DFT results

DFT (PBEsol) gives A-La2O3 (ε_[1-100] = -0.75%, uniaxial) a lattice constant a of 3.887 Å, a lattice constant c of 6.048 Å, a density of 6.795 g/cm³, a mean distance to the nearest neighbour of 2.409 Å, a shortest distance from O to its first shell of neighbours of 2.345 Å and a longest distance from O to its first shell of neighbours of 2.711 Å. As measured, unstrained La2O3 (P-3m1) has a density of 6.51 g/cm³ (approximate). As measured, unstrained La2O3 (hexagonal, P-3m1) has a = 3.94, c = 6.13 Å.
GW (G0W0@PBE) predicts that rutile MgF2 (P4_2/mnm, #136) (ε_[100] = -3%, uniaxial) has a computed band gap of 11.44 eV. In the lab, unstrained MgF2 (P42/mnm) shows a band gap of 12.2 eV.
PET-OMat-S (machine-learned potential) gives hexagonal PtCo (P6_3/mmc, #194) a volume of 13.6 Å³/atom. In experiments on PtCo (P4/mmm), the volume is 13.34 Å³/atom (diffraction).
DFT (PBEsol) predicts that orthorhombic NbLaO4 (Pmc2_1, #26) has a computed smallest direct gap of 2.945 eV. Experimentally, NbLaO4 (monoclinic fergusonite, C2/c) has a band gap of 4.35 eV (powder, UV-vis diffuse reflectance).
HSE06@PBE gives KCaCO3F (P-6m2) (-1% biaxial strain in the (0001) plane) a computed smallest direct gap of 6.211 eV.
DFT (PBEsol) gives orthorhombic Sn2GeSi (Pmm2, #25) (ε_biax = +3% in the (001) plane, all other strains zero) (remark: doubtful) a density of states within about 0.2 eV of the Fermi level of 0.082 states/eV per atom.
DFT (PBE) gives trigonal Sn6Cu2Ag3Co (P-3m1, #164) an energy of formation of 0.08 eV/atom.
DFT (PBE) gives orthorhombic WTa2ZrN4 (Cmmm, #65) (external pressure of 3 GPa) a lattice constant a of 6.224 Å, a lattice constant b of 8.849 Å, a lattice constant c of 3.148 Å, a density of 13.27 g/cm³, a mean distance to the nearest neighbour of 2.196 Å and a mean distance from the W site to its 6 nearest neighbours of 2.180 Å.
EAM (force field) predicts that B2 AlCo (Pm-3m, #221) has a volume of 13.1 Å³/atom.
PET-OMat-S (machine-learned potential) gives NbVSi2 (Cmmm) a lowest optical phonon at the zone centre (negative if imaginary) of -102.9 cm⁻¹.
revPBE predicts that HfPtSi2 (Pmma) has a density of states within about 0.2 eV of the Fermi level of 0.472 states/eV per atom.
MACE-MPA-0 (machine-learned potential) gives cubic Ga3Te4 (Fd-3m, #227) an energy of formation of -0.23 eV/atom.
TPSS predicts that orthorhombic GeTeO4 (Cmmm, #65) has a computed band gap of 0.50 eV.
DFT (PBEsol) predicts that monoclinic Cd5Se2Te3 (Cm, #8) has a mean electron mass of 0.05 m_e.
DFT (PBEsol) gives orthorhombic Al5NbTi2 (Pmm2, #25) a computed band gap of 0.00 eV.
DFT (PBEsol) predicts that beta-Si3N4 (P63/m) has a computed band gap of 4.17 eV. Experiment gives Si3N4 (amorphous) a band gap of 5.0 eV (298 K).
LAK predicts that CoV2Se4 (C2/m) has a computed band gap of 0.00 eV.
DFT (PBE) gives hexagonal Co9Mn2Dy3B4 (P6/mmm, #191) a lattice constant a of 5.078 Å and a lattice constant c of 9.666 Å.
PET-OMat-S (machine-learned potential) gives monoclinic CuCo (C2/m, #12) (C2/m ordering) a transverse speed of sound in a polycrystal of 2.754 km/s and an elastic Debye temperature of 408.9 K.
PBE+D3(BJ) predicts that TaVSe5 (Pm) (-1% biaxial strain in the (001) plane) has a volume of 27.0 Å³/atom.
PET-OMAD-S (machine-learned potential) predicts that monoclinic PbGeO3 (Cm, #8) (ε_[100] = -2%, uniaxial) has a volume of 15.0 Å³/atom. Experiment gives unstrained PbGeO3 (R-3) a volume of 17.08 Å³/atom (293 K, diffraction).
DFT (PBEsol) gives monoclinic InB5N3As3 (Cm, #8) a volume of 12.1 Å³/atom.
SevenNet-l3i5 (machine-learned potential) gives monoclinic AlGa5N6 (Cm, #8) (+2.4% equibiaxial strain in (010)) an energy relative to the unstrained cell of 15.12 meV/atom and a mean in-plane stress, positive in tension of 8.611 GPa.
vdW-DF2 predicts that cubic TiYO3 (Pm-3m, #221) has a density of states within about 0.2 eV of the Fermi level of 0.409 states/eV per atom.